First-principles data

formula, symmetry, theory, result, measured
cubic beryllium oxide, No. 223, DFT (r2SCAN), ρ 2.49 g/cm³; energy above the convex hull of competing phases 114 meV/atom; cohesive energy E_c 6.18 eV atom⁻¹, "BeO (P63mc): density = 3.01 g/cm³ (theoretical density), cohesive energy = 280.55 kcal/mol (single crystal, atomization enthalpy at 298.15 K)"
V3FeAs2, P-4m2, DFT (PBEsol), ΔH_f -0.40 eV atom⁻¹, -
SrHgTe2, C2/m, hybrid DFT (HSE06), theoretical minimum direct band gap 1.84 eV, -
hexagonal Li₂Tl, No. 191, DFT (r2SCAN), ΔH_f -0.24 eV atom⁻¹, -
rhombohedral Ni₃Fe₂TcO₈, No. 166, DFT (r2SCAN), ΔH_f -1.51 eV atom⁻¹, -
monoclinic lithium tetrafluoroaluminate, No. 15, hybrid DFT (HSE06), theoretical energy gap 9.80 eV, -
tetragonal Ta₅Ni₄As₄, No. 87, DFT (r2SCAN), magnetic moment per atom 0.00 μB/atom, -
monoclinic FeTiS₂, No. 11, DFT (PBE), magnetic moment per atom 0.00 μB/atom, -
cubic Y₃Al, No. 221, DFT (r2SCAN), ΔH_f -0.19 eV atom⁻¹, -
vacancy-ordered double perovskite rubidium hexabromostannate, -, HSEsol, theoretical energy gap 2.37 eV, -
rhombohedral Li₈Ga₃, No. 166, DFT (PBE), ρ 2.53 g/cm³; cohesive energy E_c 2.12 eV atom⁻¹; DOS at the Fermi level 0.35 per eV per atom, -
triclinic MnV₃(OH)₁₂, No. 1, r2SCAN+U+rVV10, cell volume per atom 7.5 Å3/atom, -
trigonal CsAu₃S₂, No. 164, HSEsol, ΔH_f -0.52 eV atom⁻¹, -
tetragonal NaLi₂GaP₂, No. 115, r2SCAN+rVV10, ΔH_f -0.68 eV atom⁻¹, -
orthorhombic PtTaTe₅, No. 63, r2SCAN+rVV10, cell volume per atom 28.2 Å3/atom, -
NaLi2AlH6, R-3, "PBEsol, harmonic", "softest optical mode frequency at q = 0 in GGA-PBEsol (negative if unstable) 144 1/cm; PBEsol wavenumber of the highest mode at q = 0 with no LO-TO correction 1589 1/cm; lowest phonon frequency at cell-doubling q-points (PBEsol, negative if imaginary) 77 1/cm; largest imaginary phonon frequency from PBEsol (shown as negative, 0 if none) 0 1/cm; upper edge of the PBEsol phonon spectrum 1589 1/cm; average phonon frequency (PBEsol) 677 1/cm", -
La3Cu3As4, I-43d, DFT (r2SCAN), magnetic moment per atom 0.00 μB/atom, -
VO2, I4/mmm, r2SCAN+U, cell volume per atom 18.6 Å3/atom, VO2 (P21/c): volume = 9.79 Å³/atom (diffraction)
LiMnO2, Pmmn, r2SCAN+rVV10, ΔH_f -2.24 eV atom⁻¹, "formation enthalpy = -839.4 kJ/mol, or -2.175 eV/atom (powder, 300 K)"
trigonal BaMgMnBi₂, No. 156, DFT (r2SCAN), magnetic moment per atom 0.00 μB/atom, -
orthorhombic BeClF, No. 33, hybrid DFT (HSE06), theoretical minimum direct band gap 8.04 eV, -
dimorphite (tetraarsenic trisulfide), No. 62, r2SCAN+D4, magnetic moment per atom 0.00 μB/atom, -
monoclinic rubidium tetrabromopalladate, No. 12, DFT (r2SCAN), cell volume per atom 36.8 Å3/atom, -
rhombohedral ZnCrF₆, No. 148, DFT (r2SCAN), cell volume per atom 11.9 Å3/atom, -